Benchmark for NaLa6OsI12 (R-3)

Volume: lab: 42.39 Å³/atom (diffraction); 42.10 Å³/atom (diffraction) | calculated: r²SCAN+rVV10 41.33 Å³/atom; hybrid DFT (HSE06) 43.79 Å³/atom